Simulation summary

Calculations on SnGeSi10 (space group P3m1) with HSE06 hybrid DFT yield a calculated direct band gap of 1.085 eV.

With SCAN, we obtain for CaPbMo2O8 (space group No. 82) a me* of 2.01 m_e.

Experimentally, unstrained PtFe (P4/mmm) has a net moment of 1.7 μB/atom. With r²SCAN+rVV10, we obtain for L10 PtFe (space group No. 123) (+0.8% biaxial strain in the (001) plane) (remark: not the ground state) a magnetic moment per atom of 0.00 μ_B/atom.

Calculations on Fe3Sn2Ge (space group No. 191) (spins 120° order) with DFT (PBEsol) yield an avg. NN distance rNN of 2.556 Å.

Calculations on NiAu7 (space group No. 139) with BEEF-vdW yield a mean density of states in a window of roughly ±0.4 eV centred on EF of 0.448 states/eV per atom.

Calculations on Hf2TaSe6 (space group No. 148) with r²SCAN+D3(BJ) yield a ΔEf of -1.31 eV per atom.

With OFR2, we obtain for TaOsAgO6 (space group P312) (-2% biaxial strain in the (0001) plane) a magnetic moment per atom of 0.22 μ_B/atom.

Calculations on BaBi2Sc2S7 (space group No. 155) with DFT (PBEsol) yield a ΔEf of -1.08 eV per atom.

With rMGGAC, we obtain for RbFeSe2 (space group No. 15) a magnetic moment per atom of 0.00 μ_B/atom.

Calculations on ordered SrS0.25Se0.75 (space group No. 65) with r2SCAN meta-GGA (remark: doubtful) yield a me* of 0.40 m_e.

Calculations on K2MnBr4 (space group No. 139) with DFT (PBEsol) (remark: not the ground state; doubtful) yield a me* of 1.05 m_e.

With optB88-vdW, we obtain for ordered Mg0.25Hg0.25Zn0.375Cd0.125S (space group No. 6) (remark: doubtful: it includes the strain energy of another functional's geometry) a ΔEf of -0.88 eV per atom.

With r2SCAN meta-GGA, we obtain for Cu2ZnGaTe4 (space group No. 42) a volume of 27.0 A^3/atom.

With SevenNet-l3i5 (machine-learned potential), we obtain for CoGaAl (space group No. 131) (remark: without LO-TO splitting) a highest Γ-point phonon frequency of 369 1/cm.

Calculations on ErNiAs (space group No. 216) with r2SCAN meta-GGA yield a compression modulus of 112 GPa.

With DD-RSH-CAM, we obtain for Hg2SiSe4 (space group I-42m) a calculated direct band gap of 1.818 eV.